Calculated properties

crystal	symmetry	case	lab value	theory	remark	net magnetic moment μ [μ_B/atom]
Cu2GaFeO4	P-6m2	+2.25% shear strain between [1-100] and [0001]	-	r2SCAN+rVV10	-	0.62
FeCuAl	P4/nmm, No. 129	90-degree spiral spin configuration	-	WC	-	0.01
manganese telluride	P6_3/mmc, No. 194	-2% (0001) biaxial strain	-	GGA-PBEsol	-	0.00
CsReCl6	R-3m, No. 166	at p = 2 GPa	-	TASK	-	0.25
USb2	P4/nmm	+1% uniaxial strain along [110]	-	r2SCAN meta-GGA	-	0.00
Fe3AlN4	R3m, No. 160	+2.4% (0001) biaxial strain	-	DFT-LDA	-	0.00
Ca2CoNi3P4	P-4m2, No. 115	-	-	GGA-PBEsol	-	0.12
FeCo4Ga5	P4/mmm, No. 123	-	-	GGA-PBEsol	-	0.00
silver chromium thiophosphate	P2/c, No. 13	ε_[001] = -1.2%, uniaxial	-	rev-vdW-DF2	not the ground state	0.30
Ta2Re2STe7	P3m1	-	-	r2SCAN meta-GGA	-	0.25
TaTi3O8	R-3, No. 148	-	-	r2SCAN meta-GGA	-	0.08
CsVAs2O7	C2, No. 5	+3% (010) biaxial strain	-	LAK	-	0.18
chromium sulfide bromide	Pmmn, No. 59	-	saturation moment per atom = 0.9167 μB (orthorhombic layered van der Waals, single crystal, in a saturating field, magnetization)	r2SCAN+rVV10	-	1.00
Fe3Ni7	C2/m, No. 12	(001) biaxial strain, ε_∥ = +4.5%, ε_⊥ = 0	unstrained Fe0.3Ni0.7 (alloy, Fm-3m): saturation moment per atom = 1.26 μB (magnetisation)	HSE03	-	1.57
Ca2Co2Cu	Immm, No. 71	FM configuration	-	AM05	doubtful	0.34
Sc3CoRh2Pt6	C2/m, No. 12	-3.6% (001) biaxial strain	-	r2SCAN meta-GGA	-	0.21
CeGd2In3	P4/mmm	-	-	GGA-PBEsol	-	2.59
MnB	I41/amd	-	MnB (Pnma): saturation moment per atom = 0.96 μB	GGA-PBEsol	-	0.73
chromium vanadate	C2/m, No. 12	-	-	GGA-PBEsol	-	0.50
Y2MnZrS6	R3, No. 146	+1.6% (10-10) biaxial strain	-	DFT-LDA	-	0.50
MgTaCo4Ga2	P4/mmm	+2.25% uniaxial strain along [110]	-	PBEsol+SOC	-	0.13
ordered CdMnSe0.5Te1.5	P3m1, No. 156	-	-	PBEsol+SOC	-	1.25
UCoGa	P-62m, No. 189	+0.8% (0001) biaxial strain	unstrained UCoGa (P-62m): saturation moment per atom = 0.1867 μB (1.8 K, spontaneous magnetisation along c)	GGA-PBEsol	-	0.36
Pb3MnBi2O9	P-3m1, No. 164	-	-	HSE06 hybrid DFT	-	0.22